How well do first-principles methods describe NaMg4(AsO4)3 (I-42d)?

Volume: calculated: r2SCAN meta-GGA 11.11 Å³/atom; r2SCAN+rVV10 11 Å³/atom | experiment: 11.18 Å³/atom (293 K, diffraction)